First-principles data

Ba3SrHfO6 [#167]; an estimate of Ce³⁺'s light (PBEsol ΔSCF and a learned potential's force constants); estimated Stokes shift of Ce³⁺ 0.26 eV; estimated width of each of Ce³⁺'s two emission bands at 300 K 210 meV